First-principles data

| Formula | Symmetry | Case | Theory | Atomic volume [A^3/atom] | measured |
|---|---|---|---|---|---|
| AgGaOS | R3m | - | BLYP | 16.0 | - |
| Sn3Si | P-4m2 | - | LDA | 30.3 | - |
| Y3NbO7 | Cmmm | 10 GPa | GGA-PBE | 12.8 | - |
| BaHfFe2Si2 | P4mm | +0.8% biaxial strain in the (100) plane | LDA | 19.3 | - |
| B2AlN3 | Imm2 | - | GGA-PBEsol | 7.2 | - |
| nickel monoselenide | P4_2/mmc | - | r2SCAN+rVV10 | 18.3 | NiSe (P63/mmc): volume = 15.51 Å³/atom (diffraction) |
| rock-salt zirconium(III) nitride | - | uniaxial [110] strain of -0.8% | rev-vdW-DF2 | 12.1 | unstrained ZrN (Fm-3m): volume = 11.99 Å³/atom (diffraction) |
| Li2TaNbO6 | R3 | +4.5% uniaxial strain along [1-100] | GGA-PBEsol | 10.8 | - |